Calculated properties

PBE gives tetragonal SrCo2Ge2 (space group I4/mmm) a V/N of 17.8 Å^3/atom.

PBEsol gives orthorhombic HfNb2WN4 (space group Pmm2) (+1.5% (001) biaxial strain) a V/N of 10.7 Å^3/atom.

GFN1-xTB (tight binding) predicts that triclinic AlGaAs2 (space group P1) has a V/N of 22.8 Å^3/atom.

PBE predicts that trigonal HfZrNbN3 (space group P-3m1) (P-3m1-ordered, unlike-pair fraction 33%) has a V/N of 11.6 Å^3/atom.

PBEsol gives rhombohedral yttrium orthoaluminate (YAlO3) (space group R-3c) a V/N of 10.0 Å^3/atom. Measurements on YAlO3 (P63/mmc) find a volume of 12.34 Å³/atom (diffraction).

r2SCAN gives hexagonal carbon dioxide (CO2) (space group P6222) a V/N of 8.1 Å^3/atom. Experimentally, CO2 (Pa-3) has a volume of 14.82 Å³/atom (150 K, diffraction).

PBEsol gives monoclinic In2Al4NP5 (space group Cm) a V/N of 20.0 Å^3/atom.

vdW-DF-C09 predicts that trigonal BaHg2CTe (space group P3m1) has a V/N of 25.6 Å^3/atom.

r2SCAN gives tetragonal Ga2PAs (space group P-4m2) a V/N of 21.5 Å^3/atom.

r2SCAN predicts that trigonal In2AlN3 (space group P-3m1) has a V/N of 11.2 Å^3/atom.

PET-OMat-S+D3(BJ) (machine-learned potential) predicts that hexagonal B4N3Sb (space group P-6m2) (remark: doubtful: it relaxed to a cell whose proportions differ from the given one's by over 8%) has a V/N of 13.6 Å^3/atom.

PBE predicts that ZrAl2Pb (space group Pmm2) has a V/N of 21.4 Å^3/atom.

MACE-MPA-0 (machine-learned potential) predicts that alpha-boron suboxide (-4.5% [0001] uniaxial strain) has a V/N of 7.0 Å^3/atom. When unstrained B6O (R-3m) is measured, the volume is 7.37 Å³/atom (diffraction).

PBE predicts that Zr4Cr2C3N3 (space group P4mm) (no spin) has a V/N of 11.4 Å^3/atom.

PET-MAD-S 1.6 (machine-learned potential) gives orthorhombic Ba3ZrTi2O9 (space group Cmm2) (-0.8% (100) biaxial strain) a V/N of 13.5 Å^3/atom.

LDA gives NbPt2Al3 (space group Pmc21) a V/N of 15.0 Å^3/atom.

PBEsol gives monoclinic Ru3Ga4 (space group C2/m) (-0.5% (100) biaxial strain) a V/N of 16.1 Å^3/atom.

PBE+D3(BJ) gives monoclinic Hf2ZrSe4Te2 (space group C2/m) (+3.6% (100) biaxial strain) a V/N of 27.5 Å^3/atom.

CHGNet 0.3.0 (machine-learned potential) predicts that orthorhombic MnCoB2 (space group Pmn21) (-1.2% [001] uniaxial strain) has a V/N of 8.0 Å^3/atom.

MACE-MPA-0+D3(BJ) (machine-learned potential) gives monoclinic lutetium tantalate (LuTaO4) (space group P2/c) a V/N of 11.8 Å^3/atom. Experiment gives it a volume of 11.92 Å³/atom (diffraction).

LDA gives trigonal indium(III) bromide (InBr3) (space group P-3m1) (pressurized to 12 GPa) a V/N of 24.1 Å^3/atom. In the lab, InBr3 (C2/m) at ambient pressure shows a volume of 30.33 Å³/atom (diffraction).

PBEsol predicts that rhombohedral YScGa2N4 (space group R-3m) has a V/N of 11.1 Å^3/atom.

MACE-MPA-0 (machine-learned potential) gives Fe2Co3Pt3 (space group Fmmm) a V/N of 13.3 Å^3/atom.

PBEsol predicts that pyrochlore yttrium hafnate (space group Fd-3m) (-1% (001) biaxial strain) has a V/N of 12.6 Å^3/atom.